Calculated properties

crystal, space group, case, method, volume [Å³/atom], experimental value
rhombohedral SnS2, "R-3m, #166", external pressure of 1 GPa, SevenNet-l3i5+D3(BJ) (machine-learned potential), 22.1, -
orthorhombic Co3Ag3Mo2, "Amm2, #38", -, PET-OMat-S (machine-learned potential), 14.8, -
triclinic C7H11NO5, "P-1, #2", -, r2SCAN+D3(BJ), 8.6, "volume = 9.05 Å³/atom (295 K, diffraction)"
tetragonal SnIn2S, "I-42d, #122", "(001) biaxial strain, ε = +3%", GAM, 35.6, -